DFT results

* Cd2YSbO6 (space group R3): vdW-DF-cx calculated min. direct gap 1.688 eV
* InGa4Sb5 (space group R3m): DFT-r2SCAN volume 30 Å³ per atom
* TaRh2 (space group Cmcm, orthorhombic), -3.6% biaxial strain in the (010) plane: DFT-PBEsol mean density of states in a window of roughly ±0.2 eV centred on EF 0.692 states/eV per atom, energy relative to the unstrained structure 50.55 meV per atom, mean in-plane stress σ∥ (positive = tensile) -15.45 GPa
* BiSeBr (space group P21/m): rVV10 (remark: without LO-TO splitting) maximum zone-center phonon frequency (no LO-TO splitting) 169 1/cm [experiment: BiSeBr (Pnma): highest zone-centre phonon 180 cm⁻¹ (film, Raman)]